monoclinic LaLuY₂O₆ (Pm, No. 6), ε = +1% along [100], all other strain components zero
functional: r²SCAN
remark: without LO-TO splitting
highest zone-center phonon frequency: 582 cm⁻¹

wurtzite InN (P63mc)
functional: GFN1-xTB (tight binding)
remark: without LO-TO splitting
highest zone-center phonon frequency: 432 cm⁻¹
lab value: InN (F-43m): highest zone-centre phonon 457 cm⁻¹ (film, Raman scattering)

cubic CaAgAs (F4̄3m, No. 216)
functional: GGA-PBEsol
remark: without LO-TO splitting
highest zone-center phonon frequency: 198 cm⁻¹

orthorhombic SrO₂ (Cmcm, No. 63), ε = -3% along [100], all other strain components zero
functional: r²SCAN
remark: without LO-TO splitting
highest zone-center phonon frequency: 898 cm⁻¹
lab value: unstrained SrO2 (I4/mmm): highest zone-centre phonon 865 cm⁻¹ (powder, Raman)

hexagonal MoPt₃ (P6₃/mmc, No. 194)
functional: r²SCAN
remark: without LO-TO splitting
highest zone-center phonon frequency: 202 cm⁻¹

monoclinic Al₂SSe₂ (C2/m, No. 12)
functional: rev-vdW-DF2
remark: without LO-TO splitting
highest zone-center phonon frequency: 439 cm⁻¹

orthorhombic LaCuO₃ (Ama2, No. 40)
functional: SevenNet-l3i5 (machine-learned potential)
remark: without LO-TO splitting
highest zone-center phonon frequency: 618 cm⁻¹

tetragonal BaRhGa (P4/nmm, No. 129), with the lattice vectors of SrRhGa
functional: MACE-MPA-0 (machine-learned potential)
remark: without LO-TO splitting
highest zone-center phonon frequency: 216 cm⁻¹

Li3AgCl4 (R3m)
functional: HSE
remark: without LO-TO splitting
highest zone-center phonon frequency: 408 cm⁻¹

tetragonal Mg₄LaGa₃ (P4/mmm, No. 123)
functional: PET-MAD-S 1.6 (machine-learned potential)
remark: without LO-TO splitting
highest zone-center phonon frequency: 266 cm⁻¹

Zr4Mo4Al3Ga (Amm2), +2.4% biaxial strain in the (001) plane, other dimensions held
functional: GGA-PBEsol
remark: without LO-TO splitting
highest zone-center phonon frequency: 343 cm⁻¹

hexagonal MoTe₂
functional: r²SCAN+rVV10
remark: without LO-TO splitting
highest zone-center phonon frequency: 292 cm⁻¹
lab value: highest zone-centre phonon 290 cm⁻¹ (micro-Raman)